A15 Mo3Ga: calculated and measured properties

Volume: calculated: AM05 14.76 Å³/atom; SevenNet-l3i5 (machine-learned potential) 15.41 Å³/atom; PET-MAD-S 1.6 (machine-learned potential) 15.12 Å³/atom; MS2 14.93 Å³/atom; revPBE+D3 14.6 Å³/atom; DFT (r2SCAN) 15.06 Å³/atom; PBE0 14.85 Å³/atom; r2SCAN0 14.74 Å³/atom; optB88-vdW 15.31 Å³/atom; B3LYP 15.4 Å³/atom; MACE-MPA-0 (a learned potential that was trained on PBE), at its own relaxed structure and not DFT's 15.36 Å³/atom; SCAN 14.97 Å³/atom; vdW-DF-cx 14.9 Å³/atom; r2SCAN+D4 14.95 Å³/atom | lab: 15.05 Å³/atom (45 K, diffraction); 15.06 Å³/atom (30 K, diffraction); 15.06 Å³/atom (40 K, diffraction); 15.05 Å³/atom (35 K, diffraction)
Superconducting temperature: calculated: DFT (r2SCAN) 0.68 K; anisotropic Eliashberg theory in PBEsol 0.6 K; r2SCAN, by McMillan's formula 0.75 K; isotropic Eliashberg theory in PBEsol 0.5 K; r2SCAN, by Allen and Dynes formula 0.76 K | lab: 0.76 K (A15); 0.78 K (A15)